DFT results

wurtzite InSb, started as wurtzite by PBE => E_form -0.11 eV per atom [experiment: InSb (F-43m): formation enthalpy = -34.1 kJ/mol, or -0.1767 eV/atom (298 K, tin solution calorimetry)]
Sn2SSe, sheet by HSE06@PBE => E_vac − E_CBM 3.12 eV
Mo4InSe8 (F-43m, cubic) by PBE (remark: doubtful) => density of electronic states g(E) within roughly 0.4 eV on either side of the Fermi level 0.379 states/eV per atom, spin polarization near the Fermi level -25.02 %
IrCu (Cmmm) by rev-vdW-DF2 => density of electronic states g(E) within roughly 0.2 eV on either side of the Fermi level 1.032 states/eV per atom, average Fermi velocity 4.096 10⁵ m/s
GaAlAs2 (P3m1) by PBEsol => volume 22.8 A^3/atom
zinc-blende ZnS (F-43m, cubic) by PET-OMat-S (machine-learned potential) => total-energy difference E − E_P63mc -0.13 meV atom⁻¹
Ge2C (Imma, orthorhombic) by LDA => volume 14.6 A^3/atom
ScInN2 (R-3m, rhombohedral) by r2SCAN => orientationally averaged effective hole mass (harmonic average) 0.425 mₑ
YInN2 (R-3m), on the lattice of ScInN2 by MACE-MPA-0 (machine-learned potential) (remark: without LO-TO splitting) => highest optical phonon frequency at Γ 590 cm⁻¹
MgCd2ZnTe4 (P3m1, trigonal) by MACE-MPA-0+D3(BJ) (machine-learned potential) => lowest zone-center optical phonon frequency (negative if imaginary) 20.40 cm⁻¹
MoTe2, 2D sheet, +1.2% uniaxial strain along a shortest lattice vector by PBE0@PBE => IP 5.39 eV
TaF5 (I4/m, tetragonal) by LDA => bulk elastic modulus 43 GPa
MgCuP (Pnma) by LDA (remark: without LO-TO splitting) => highest optical phonon frequency at Γ 358 cm⁻¹
CoNi2Mn (P2/m, monoclinic) by optB88-vdW => net spin moment 1.19 μB/atom
PtNiGe (P63/mmc, hexagonal) by PET-OMat-S (machine-learned potential) => volume 14.1 A^3/atom
MnOTe (Imm2, orthorhombic), +2% biaxial strain in the (001) plane by PBEsol => volume 19.2 A^3/atom
IrNi2Si6 (P-3m1) by SevenNet-0 (machine-learned potential) => volume 14.1 A^3/atom
PbHfO3 (P4mm) by rSCAN (remark: doubtful: it includes the strain energy of another functional's geometry) => E_form -2.89 eV per atom
InGa3Al2N6 (P3m1), -1% biaxial strain in the (11-20) plane by PBEsol => out-of-plane strain normal to (11-20) 0.721 %
Li4CaSe2I2 (P4/mmm, tetragonal) by PBEsol => bulk elastic modulus 25 GPa
Ta4Ru2C3N3 (P-62m, hexagonal) by PBEsol (remark: doubtful) => density of electronic states g(E) within roughly 0.4 eV on either side of the Fermi level 0.549 states/eV per atom
ScGe2SbTe5 (P3m1, trigonal), +2.4% biaxial strain in the (0001) plane by rev-vdW-DF2 => calculated E_gap 0.34 eV
KTlCr2F6 (Fm-3m), +3% biaxial strain in the (001) plane, other dimensions held by PBEsol (remark: doubtful) => E_strained − E_unstrained 11.75 meV atom⁻¹
T′-La2CuO4, +3.6% uniaxial strain along [110] by PBEsol (remark: doubtful) => average lateral strain -0.859 %